Computed values

According to r²SCAN, the (100) facet of Fe5B2 (space group Cmmm) (4.3 Å thick film) has an E_surf of 3.00 J m⁻².
According to r2SCAN+rVV10, the (100) surface of ScPt2Zn (space group I-4m2) (7.6 Å film) has a work function Φ of 4.33 eV.
At the HSE level, Cr at the In position in wolframite InNbO4 (1/4 substitution) shows a unit cell dimension a of 4.773 angstrom, a b of 5.728 angstrom, a c-axis lattice parameter of 5.109 angstrom, an average bond length at the dopant site (6 nearest neighbors) of 2.032 angstrom and a lattice volume change on a per-atom basis of -3.079 %.
At the TASK level, TlAlI4 (space group P2_1/c) shows a calculated largest energy gap near the Fermi level of 5.172 eV and a calculated energy gap between occupied and unoccupied states of 5.172 eV.
At the PBEsol+DMFT level, the (100) facet of TmCo2B2C (space group I4/mmm) (6.9 Å thick film) shows a max. long-lived d moment (PM state) of 0.356 μ_B, a largest instantaneous d-shell magnetic moment of 1.465 μ_B and a QP mass enhancement of 1.496.
According to GGA-PBEsol, the (001) facet of Ag4SiO4 (space group P4_2/n) (7.0 Å thick film) has a calculated E_gap of 0.41 eV.
At the rev-vdW-DF2 level, MnIrCl6 (space group C2) shows a V/N of 22.3 Å3/atom.
According to PET-OMat-S (machine-learned potential), the neutral S vacancy in a sheet of RuS (36-atom cell, Ru-rich growth conditions) has a formation energy E_f of 3.58 eV.
At the rev-vdW-DF2 level, Te substituting for Sb (next to 1 Mo, 1 P and 2 W) in WMoP2Sb2 (space group Cm) (8.33% Te) shows a D(E) averaged from about 0.4 eV below to about 0.4 eV above EF of 0.295 states/eV per atom.
At the r²SCAN level, CaNbIr2Al (space group I-4m2) shows a unit cell dimension a of 4.170 angstrom, a c-axis lattice parameter of 11.10 angstrom, a D_calc of 9.371 g/cc, an average nearest-neighbor distance of 2.693 angstrom and a minimum distance between any two atoms of 2.562 angstrom.
According to r2SCAN+rVV10, Ru4CoAl5 (space group P4/mmm) (remark: doubtful: it includes the strain energy of another functional's geometry) has a formation energy per atom of -0.66 eV/atom.
According to r²SCAN, Ga at the In position in a sheet of InS (1/18 substitution) has an IP of 6.53 eV.
According to GGA-PBEsol, the (100) surface of Ruddlesden-Popper Sr2TiO4 (space group I4/mmm) (9.7 Å film) has an E_surf of 1.08 J m⁻².
According to r2SCAN+D3(BJ), a neutral interstitial H atom in Sr6AgIn (space group C2/m) (32-atom cell, chemical potentials of the pure elements) has a formation energy E_f of -0.82 eV.
According to HSE12, the (11-20) facet of SrCuBi (space group P6_3/mmc) (6.9 Å thick film) has a calculated E_gap of 0.74 eV.
At the SevenNet-0 (machine-learned potential) level, Pb3TeO4I2 (space group Amm2) shows a bulk modulus K of 32 GPa.
According to MS-B86bl, Ir5Pt (space group Cmmm) has a calculated E_gap of 0.00 eV.
At the vdW-DF3-opt1 level, Sb at the Bi position in LaSc2BiO6 (space group Pmm2) (1/4 substitution) shows a calculated largest energy gap near the Fermi level of 3.039 eV and a calculated energy gap between occupied and unoccupied states of 3.039 eV.
At the HSE level, the (101) facet of Pt4GaSn (space group P4/mmm) (13.7 Å thick film) shows a calculated E_gap of 0.00 eV.
At the GGA-PBEsol level, a (11-20) film of KCuTe (about 11 Å thick (on the ordered crystal's own axes), with Cs for the outermost K) shows an average nearest-neighbor distance of 2.778 angstrom, a thickness between the outermost atoms of 9.793 angstrom and a substituent–host NN distance in the slab of 3.697 angstrom.
According to GGA-PBEsol, the (100) surface of CaCo2B2N (space group I4/mmm) (5.1 Å film) has a work function Φ of 4.06 eV.
According to LDA, the (100) facet of Al3PAs2 (space group C2) (11.9 Å thick film) has an IP of 5.60 eV.
When CsBr3 (Pnma) is measured, the formation enthalpy is -432.6 kJ/mol (298.15 K, National Bureau of Standards evaluation of measurements). According to HSE, CsBr3 (space group Pnma) has a formation energy per atom of -1.09 eV/atom.
At the MS-PBEl level, the (10-10) surface of HfNb2C3 (space group P-3m1) (5.5 Å film) shows a calculated E_gap of 0.00 eV.
According to HISS+SOC, BaCuBSe3 (space group C2/m) has a calculated E_gap of 2.13 eV.
At the HSE level, the (100) facet of SrIr2In2 (space group P4/nmm) (4.5 Å thick film) shows a D(E) averaged from about 0.2 eV below to about 0.2 eV above EF of 0.308 states/eV per atom.
According to GGA-PBEsol, the (10-10) facet of Ti6ZnAs2 (space group P-62m) (11.9 Å thick film) has a work function Φ of 3.89 eV.
At the GAM level, W substituting for Ti (site 2 of 2) in Ti3SnC (space group C2/m) (1 in 18) (remark: doubtful: it includes the strain energy of another functional's geometry) shows a substitution energy E_sub of 1.55 eV.
At the GGA-PBEsol level, the (11-20) facet of Nb4NiInC2 (space group P-6m2) (7.8 Å thick film) shows a calculated E_gap of 0.00 eV.
At the r²SCAN level, Hf6FeNi (space group I4/mmm) shows a D(E) averaged from about 0.2 eV below to about 0.2 eV above EF of 0.970 states/eV per atom.
According to vdW-DF-C09, La4IrSe2S (space group P2/m) has a D(E) averaged from about 0.4 eV below to about 0.4 eV above EF of 0.677 states/eV per atom.
According to optPBE-vdW, SrMg7Al5 (space group Cm) has a D(E) averaged from about 0.4 eV below to about 0.4 eV above EF of 0.398 states/eV per atom.